When monoclinic ordered BiSbS₁.₅Se₁.₅ (Pm) is calculated with optB88-vdW, the calculated largest energy gap near the Fermi level is 0.874 eV and the calculated E_LUMO − E_HOMO is 0.874 eV.

We ran PBE on Hg substituting for Zn in CdZnSe2 (R3m) (1 in 7) and found that its calculated largest energy gap near the Fermi level is 0.705 eV and its calculated E_LUMO − E_HOMO is 0.705 eV. As measured, undoped CdZnSe2 (alloy, F-43m) has a band gap of 2.1 eV (experimental value quoted from Adachi's 2009 compilation).

We ran PBEsol on an O atom occupying a N lattice site (site 3 of 3) in orthorhombic SrSi₆N₈ (Imm2) (on 1 of 16 sublattice sites) and found that its calculated largest energy gap near the Fermi level is 2.326 eV and its calculated E_LUMO − E_HOMO is 0.218 eV. Experiment gives undoped SrSi6N8 (Imm2) a band gap of 3.6 eV (powder, diffuse reflectance edge).

When tetragonal GeSi₅ (I4̄m2) is calculated with r2SCAN, the calculated largest energy gap near the Fermi level is 0.797 eV and the calculated E_LUMO − E_HOMO is 0.797 eV.

When a neutral Te interstitial in BiSb3Se2Te4 (Cm) (30-atom cell) is calculated with PBEsol0, the calculated largest energy gap near the Fermi level is 1.033 eV and the calculated E_LUMO − E_HOMO is 1.033 eV.

When P substituting for O (4-fold site) in LiMgVO4 (Cmcm) (1 in 16) is calculated with PBEsol0, the calculated largest energy gap near the Fermi level is 1.516 eV, the calculated E_LUMO − E_HOMO is 0.000 eV, the total spin magnetic moment of the cell is 1 μ_B and the highest spin magnetic moment among all atomic sites is 0.386 μ_B. Experimentally, undoped LiMgVO4 (Cmcm) has a band gap of 3.43 eV (powder, UV-Vis diffuse reflectance).

When a Mg atom occupying a Zn lattice site in rhombohedral CoZnO₃ (R3̄) (on 1 of 8 sublattice sites) is calculated with PBE, the calculated largest energy gap near the Fermi level is 0.559 eV and the calculated E_LUMO − E_HOMO is 0.000 eV.

When a N atom occupying an O lattice site in alpha-quartz silica (16.7% N doping) is calculated with HSE06, the calculated largest energy gap near the Fermi level is 3.648 eV, the calculated E_LUMO − E_HOMO is 2.802 eV, the total spin magnetic moment of the cell is 1 μ_B and the highest spin magnetic moment among all atomic sites is 0.582 μ_B. In experiments on undoped SiO2 (α-quartz, P3121), the band gap is 8.9 eV.

We ran PBE on a Zr atom occupying a Nb lattice site in ferroelectric lithium niobate (on 1 of 8 sublattice sites) and found that its calculated largest energy gap near the Fermi level is 3.462 eV and its calculated E_LUMO − E_HOMO is 0.000 eV. In the lab, undoped LiNbO3 (R3c) shows a band gap of 4.0 eV (approximate).

When a neutral S vacancy in LiAuS (Fddd) (24-atom cell) is calculated with HSE06@PBE, the calculated largest energy gap near the Fermi level is 2.179 eV and the calculated E_LUMO − E_HOMO is 2.179 eV.

We ran r2SCAN on rhombohedral ScAlO₃ (scandium aluminate) (R32) and found that its calculated largest energy gap near the Fermi level is 4.931 eV and its calculated E_LUMO − E_HOMO is 4.931 eV.

When orthorhombic cesium aluminum hydride is calculated with HSEsol, the calculated largest energy gap near the Fermi level is 6.037 eV and the calculated E_LUMO − E_HOMO is 6.037 eV.

When an O atom occupying a H lattice site in tetragonal ordered Sr₀.₅Ca₀.₅H₂ (P4/mmm) (6.25% O doping) is calculated with PBE, the calculated largest energy gap near the Fermi level is 0.919 eV and the calculated E_LUMO − E_HOMO is 0.000 eV.

We ran PBEsol on a Ga atom occupying a Ti lattice site in cubic TiO₂ (titanium dioxide) (Fd3̄m) (on 1 of 8 sublattice sites) and found that its calculated largest energy gap near the Fermi level is 3.361 eV and its calculated E_LUMO − E_HOMO is 0.000 eV. In experiments on undoped TiO2 (anatase, I41/amd), the band gap is 3.2 eV.

When a Cl atom occupying a Te lattice site (site 1 of 4) in trigonal ordered W₀.₅Mo₀.₅Te₂ (P3̄m1) (on 1 of 24 sublattice sites) is calculated with HSEsol, the calculated largest energy gap near the Fermi level is 0.369 eV, the calculated E_LUMO − E_HOMO is 0.000 eV, the total spin magnetic moment of the cell is 1 μ_B and the highest spin magnetic moment among all atomic sites is 0.288 μ_B.

When monoclinic Ga₂NbSbO₈ (Cm) is calculated with PBEsol, the calculated largest energy gap near the Fermi level is 2.473 eV and the calculated E_LUMO − E_HOMO is 2.473 eV.

When a vanadium atom occupying a Ti lattice site in cubic RbKTiCl₆ (F4̄3m) (on 1 of 4 sublattice sites) is calculated with HSE03 (remark: doubtful), the calculated largest energy gap near the Fermi level is 2.210 eV.

We ran HSEsol on a Sc atom occupying a Zr lattice site in monoclinic ordered Hf₀.₅Zr₀.₅O₂ (P2₁) (on 1 of 4 sublattice sites) and found that its calculated largest energy gap near the Fermi level is 4.447 eV, its calculated E_LUMO − E_HOMO is 0.000 eV, its total spin magnetic moment of the cell is 0.996 μ_B and its highest spin magnetic moment among all atomic sites is 0.192 μ_B.

We ran LDA on a Sb atom occupying a Si lattice site in zinc-blende Si₀.₅Ge₀.₅ (on 1 of 16 sublattice sites) and found that its calculated largest energy gap near the Fermi level is 0.460 eV and its calculated E_LUMO − E_HOMO is 0.000 eV. When Si0.5Ge0.5 (alloy, amorphous) is measured, the optical gap is 1.43 eV (film, hydrogenated a-Si,Ge:H, about 50 at.% Ge, magnetron sputtered, Tauc plot).

We ran WC on a Mo atom occupying a Ta lattice site in double perovskite barium yttrium tantalate (Fm3̄m) (on 1 of 4 sublattice sites) and found that its calculated largest energy gap near the Fermi level is 2.144 eV and its calculated E_LUMO − E_HOMO is 0.000 eV. Experimentally, undoped Ba2YTaO6 (Fm-3m) has a band gap of 4.6 eV (powder, diffuse reflectance).

When orthorhombic Rb₂Al₂As₂O₇ (Imm2) is calculated with HSE06@PBE, the calculated largest energy gap near the Fermi level is 4.774 eV and the calculated E_LUMO − E_HOMO is 4.774 eV.

We ran PBEsol on a neutral Cu interstitial in CaZnF4 (C2/c) (24-atom cell) (remark: doubtful: it relaxed to a cell whose proportions differ from the given one's by over 8%) and found that its calculated largest energy gap near the Fermi level is 1.262 eV and its calculated E_LUMO − E_HOMO is 0.000 eV.

When Mg2Zn3S4Se (R3m) is calculated with HSEsol, the calculated largest energy gap near the Fermi level is 2.849 eV and the calculated E_LUMO − E_HOMO is 2.849 eV.

We ran HSE06@PBE on tetragonal ordered KBr₀.₅Cl₀.₅ (P4/mmm) and found that its calculated largest energy gap near the Fermi level is 5.508 eV and its calculated E_LUMO − E_HOMO is 5.508 eV.